Calculated properties

LiMgAg3 (space group P21/m, #11), (10-3) face | r2SCAN meta-GGA | surface energy: 0.92 J/m²
AgMg2InSe4 (space group Cm, #8) | MPB, on r2SCAN with the gap of HSE06 | least pitch of two waveguides at 1310 nm: 1451 nm
Al6C3N2 (space group R-3m, #166), (0001) face | r2SCAN+rVV10 | ionization potential: 4.83 eV
double perovskite Ca2MnReO6 (space group P21/c) | r2SCAN+U | shear modulus: 66 GPa | Young's modulus: 170 GPa
ThSiO4 (space group P21/c) | r2SCAN meta-GGA | volume: 12.4 Å³ per atom [experimental value: volume = 12.34 Å³/atom (100 K, diffraction)]
Y3Pd4 (space group R-3, #148) | anisotropic Eliashberg theory in PBEsol | superconducting temperature by anisotropic Eliashberg theory: 0.0 K
chalcopyrite silver gallium sulfide (space group I-42d, #122) | r2SCANh | volume: 21.5 Å³ per atom [experimental value: volume = 21.15 Å³/atom (diffraction)]
Ca3AlSb3 (space group Pnma, #62) | r2SCAN meta-GGA | net magnetic moment: 0.00 μB per atom
V8Rh (space group R-3, #148) | DFT (PBEsol) | resistivity at 300 K: 20.6 μΩ cm
chalcopyrite BeGeAs2 | HSE06 hybrid DFT | net magnetic moment: 0.00 μB per atom
RhTe6I3 (space group R-3c, #167) | phonons at Γ and the response to a field (r2SCAN+rVV10) | static permittivity, as AMSET was given it: 23.6 | polar phonon's effective energy: 14 meV
Tl5Hg2Te5 (space group C2/m), (30-2) surface | r2SCAN+rVV10 (remark: perhaps lowered by a distortion) | surface energy: 0.37 J/m²
TaVB4 (space group P6/mmm, #191) | r2SCAN meta-GGA | formation energy: -0.73 eV per atom
FeSbSe (space group P21/c) | r2SCAN+rVV10 | density: 7.99 g/cm³ | energy above competing phases: 81 meV/atom | cohesive energy: 3.65 eV/atom [experimental value: density = 7.65 g/cm³ (arsenopyrite type, 298 K, X-ray density)]
Li8SiO6 (space group P63cm) | HSE06 hybrid DFT (remark: without LO-TO splitting) | highest zone-center phonon frequency: 946 cm⁻¹
BeSiP2 (space group I-42d), (110) surface | r2SCAN+rVV10 | surface energy: 1.36 J/m²
ordered Ga0.2Al0.8Sb (space group Imm2, #44) | r2SCAN+rVV10 | volume: 29.0 Å³ per atom
CuPS (space group Pnma) | r2SCAN+rVV10 | free path beyond which half of the heat is carried at 300 K by the Boltzmann equation in r2SCAN: 144.3 nm | share of the heat-carrying phonons' scattering that is by four-phonon collisions at 300 K by the Boltzmann equation in r2SCAN: 9.1 %
ordered CdTe0.5Se0.5 (space group P-4m2, #115) | G0W0 from r2SCAN (with r2SCAN's spin-orbit coupling added) | theoretical excess of the least direct gap over the band gap by G0W0 with spin-orbit coupling: 0.00 eV
La4In4O11 (space group P1, #1) | r2SCAN meta-GGA | bulk modulus: 124 GPa
SrCaSi4 (space group P-3m1) | r2SCAN, from the Fermi surface | mean plasma frequency: 2.89 eV
TaPd3 (space group Pm-3m, #221) | r2SCAN meta-GGA (remark: the magnetic order is undecided) | largest atomic moment: 0.49 μB | magnetisation: 0.17 T | size of the spin polarisation at Fermi level: 71 % | lead of parallel spins over the best other order: 5 meV per magnetic atom
Na2LaYF8 (space group I-4) | HSE06 hybrid DFT | formation energy: -3.85 eV per atom
ZnBeO2 (space group I-42d) | r2SCAN meta-GGA | theoretical least direct gap: 3.37 eV
Tc2Si (space group I4/mmm, #139) | r2SCAN meta-GGA | spin polarisation of the current, negative for the minority spin: 0.00 % | lowest plasma frequency of any direction: 5.19 eV | highest plasma frequency of any direction: 6.62 eV | resistivity times mean free path: 8.8 10⁻¹⁶ Ω m² | resistivity times mean free path, along the best axis: 7.9 10⁻¹⁶ Ω m² | resistivity times mean free path, along the worst axis: 11.2 10⁻¹⁶ Ω m²
Ca2CuO3 (dicalcium cuprate) (space group Immm, #71) | r2SCAN meta-GGA | bulk modulus: 125 GPa
Ag2O3 (silver(III) oxide) (space group Fdd2, #43) | r2SCANh | net magnetic moment: 0.00 μB per atom
Sc3CO2 (space group C2/c, #15) | r2SCAN meta-GGA | resistivity at 300 K of a square wire 8 nm wide in r2SCAN: 31.0 μΩ cm
SrZn2P2 (space group P-3m1) | G0W0 with spin-orbit coupling | theoretical band gap: 1.65 eV [experimental value: band gap = 1.7 eV (powder, diffuse reflectance)]
Na2GeO3 (sodium germanate) (space group Cmc21, #36) | r2SCAN meta-GGA | lattice thermal conductivity along a at 300 K by the Boltzmann equation in r2SCAN: 4.31 W/(m K) | lattice thermal conductivity along b at 300 K by the Boltzmann equation in r2SCAN: 4.51 W/(m K) | lattice thermal conductivity along c at 300 K by the Boltzmann equation in r2SCAN: 6.16 W/(m K) | free path beyond which half of the heat is carried at 300 K by the Boltzmann equation in r2SCAN: 24.6 nm | mean lattice thermal conductivity with one isotope of each element at 300 K by the Boltzmann equation in r2SCAN: 5.02 W/(m K) | share of the heat-carrying phonons' scattering that is by four-phonon collisions at 300 K by the Boltzmann equation in r2SCAN: 10.1 %
BaY2CoO5 (space group Pnma, #62) | r2SCAN+U | largest atomic moment: 2.50 μB | magnetisation: 0.00 T | lead of parallel spins over the best other order: -1 meV per magnetic atom
Hf4GaN2 (space group P63/mmc, #194) | r2SCAN, with independent particles | film's extinction coefficient k at 365 nm: 2.42 | film's refractive index n at 365 nm: 2.31